Calculated properties

We ran r2SCAN on Mg$_6$NbO$_8$ (Cmme, no. 67) and found that its volume per atom is 10.2 Å³/atom.
When HfZr2Pd (Cmcm) is calculated with isotropic Eliashberg theory in r²SCAN, the superconducting critical temperature T$_c$ (isotropic Migdal–Eliashberg, r2SCAN) is 4.4 K.
When the (311) Bi$_4$AsO$_4$Te surface (Cmmm, no. 65) is calculated with r2SCAN, the E$_{surf}$ is 0.31 J/m2.
We ran B3LYP on Hg$_3$AlSn$_2$F$_9$ (C2/m, no. 12) and found that its calculated minimum direct band gap is 3.43 eV, its calculated band-gap energy (incl. SOC) is 3.46 eV, its mass per unit volume is 5.03 g/cm³ and its decomposition energy (negative if stable) is 106 meV/atom.
We ran r2SCAN on Os5PtB4 (P-6m2) and found that its mass per unit volume is 17.59 g/cm³, its decomposition energy (negative if stable) is 66 meV/atom, its energy of cohesion is 7.27 eV per atom and its density of states at the Fermi level is 0.35 per eV per atom.
When RuTe2 (Pa-3) is calculated with r2SCAN, the wavenumber of the strongest IR band is 229 1/cm, the I$_{IR}$ of the most intense line is 952 km/mol per formula unit, the ΣI_IR/V (all modes) is 17.45 km/mol per Å³, the IR intensity ratio I$_{max}$/ΣI is 82 % and the maximum zone-center phonon frequency without the nonanalytic correction is 229 1/cm. When it is measured, the highest zone-centre phonon is 247 cm⁻¹ (single crystal, 80 K, far-infrared reflectance peak).
When Ni$_4$TaNb$_3$Sb$_4$O$_{24}$ (P2, no. 3) is calculated with r²SCAN+U, the enthalpy of formation is -2.14 eV per atom.
When SrCaTa$_2$Nb$_2$O$_{12}$ (P2$_1$, no. 4) is calculated with r²SCANh, the high-frequency dielectric constant is 4.48, the minimum optical phonon frequency at q = 0 is -12 1/cm and the highest zone-centre vibrational frequency including the LO shift is 910 1/cm.
When Mn$_2$TiO$_6$ (P4$_2$/mnm, no. 136) is calculated with r²SCAN+U, the site magnetic moment (max.) is 2.53 μB, the magnetization is 0.00 T and the energy of the lowest non-ferromagnetic order relative to the ferromagnetic state is -14 meV per magnetic atom.
When the (001) Zr$_2$MoN$_2$ surface (P4/nmm, no. 129) is calculated with PBEsol, the E$_{surf}$ is 1.47 J/m2.
We ran r²SCAN+rVV10 on Si$_3$O$_6$S (Cmm2, no. 35) and found that its mass per unit volume is 2.08 g/cm³, its decomposition energy (negative if stable) is 56 meV/atom and its energy of cohesion is 6.16 eV per atom.
We ran r2SCAN on Li$_4$LuSc$_3$C$_2$O$_4$ (R3m, no. 160) and found that its enthalpy of formation is -2.03 eV per atom.
When the (100) SnGeSbP surface (P4mm, no. 99) is calculated with r²SCAN+rVV10, the WF is 4.25 eV.
We ran r2SCAN on Tl$_2$CuMgScTe$_4$ (R3m, no. 160) and found that its mass per unit volume is 6.26 g/cm³, its decomposition energy (negative if stable) is 34 meV/atom and its energy of cohesion is 3.30 eV per atom.
When PtPHS (Pc) is calculated with r2SCAN, the net magnetic moment μ is 0.00 Bohr magnetons per atom.
When Cu$_{15}$Zn$_8$GeS$_{24}$ (P3m1, no. 156) (wavelength: 555, thickness: 200) is calculated with r2SCAN, the minimum ħω_p over polarizations is 0.79 eV, the principal plasma energy ratio ħω_p,mid/ħω_p,max is 1, the spectral width of the transparent region above the lowest plasmon frequency is 0.55 eV, the reflectivity R(λ = 555 nm) is 5 %, the −ε′/ε″ (555 nm) is 0.00 and the perceptual lightness L* is 32.
When Lu5Zr3Co16 (P-43m) is calculated with r²SCAN, quasi-harmonic to first order, the mean linear thermal expansion coefficient at 300 K from r2SCAN is 13.9 ×10⁻⁶ K⁻¹, the linear thermal expansivity α averaged from 300 K to 1000 K using the r2SCAN meta-GGA is 14.9 ×10⁻⁶ K⁻¹, the average Grüneisen parameter at 300 K (r2SCAN) is 2.04 and the isochoric temperature derivative of pressure at 300 K from r2SCAN is 5.70 MPa/K.
When Ti$_3$GeO$_8$ (C222, no. 21) is calculated with r2SCAN, the lattice thermal conductivity along the most conductive direction at 300 K (BTE, r2SCAN) is 12.90 W/m·K and the r2SCAN isotope effect P = (κ$_{pure}$ − κ$_{nat}$)/κ$_{nat}$ on the lattice thermal conductivity at 300 K is 0.6 %.
We ran PBEsol on the (111) surface of Li4Mg4Pt3AuIn4 (P-43m) and found that its E$_{surf}$ is 0.96 J/m2.
When W$_4$Se$_5$S$_3$ (R3m, no. 160) is calculated with HSE06, the calculated minimum direct band gap is 2.02 eV.
When the (01-11) Sc$_3$CN surface (P3m1, no. 156) is calculated with r2SCAN, the E$_{surf}$ is 1.57 J/m2.
When the (100) CdSc$_4$InO$_8$ surface (F-43m, no. 216) is calculated with r2SCAN, the WF is 3.02 eV.
We ran r2SCAN on HfZrON2 (Ibca) and found that its mass per unit volume is 8.11 g/cm³, its decomposition energy (negative if stable) is 11 meV/atom and its energy of cohesion is 7.32 eV per atom.
We ran r²SCAN+rVV10 on Zn2CuLuTe3Se (R3m) and found that its mass per unit volume is 6.56 g/cm³, its decomposition energy (negative if stable) is 41 meV/atom and its energy of cohesion is 3.62 eV per atom.
We ran r²SCAN+rVV10 on MgO (Fm-3m) and found that its enthalpy of formation is -3.05 eV per atom. In experiments on it, the formation enthalpy is -601.7 kJ/mol (298.15 K, coarse-grained).
When CuBSe$_2$ (Pna2$_1$, no. 33) is calculated with HSE06, the calculated minimum direct band gap is 2.97 eV and the mass per unit volume is 5.66 g/cm³.
We ran r2SCAN on the (31-1) surface of Nb2Cr2C3 (C2/m) and found that its E$_{surf}$ is 1.90 J/m2.
We ran G0W0 with the Bethe-Salpeter equation (from r²SCAN) on CaTi$_2$SnO$_6$ (R3, no. 146) and found that its G0W0-BSE energy of the first direct exciton is 2.77 eV and its calculated binding energy of the exciton associated with the optical gap is 0.33 eV.
When CaV2O4 (Fddd) is calculated with r²SCAN+U, the compression modulus is 114 GPa.
When Sc$_3$Se$_4$ (C2/m, no. 12) is calculated with r2SCAN, the net magnetic moment μ is 0.00 Bohr magnetons per atom.
We ran r2SCAN on HBO$_2$ (Pna2$_1$, no. 33) and found that its highest piezoelectric coupling k² for thickness-longitudinal vibration is 32.8 %, its piezoelectric charge coefficient d$_{33}$ along the direction of its maximum is 19.2 pC/N, its highest longitudinal piezoelectric stress constant is 2.42 C m⁻², its maximum effective transverse piezoelectric coefficient e$_{31}$,f is 1.72 C m⁻², its highest longitudinal piezoelectric g constant is 144.9 mV m/N and its maximum energy harvesting figure of merit e$_{31}$,f²/ε is 26.2 GPa.
When TiGeSi (C2/c, no. 15) is calculated with r2SCAN, the net magnetic moment μ is 0.00 Bohr magnetons per atom.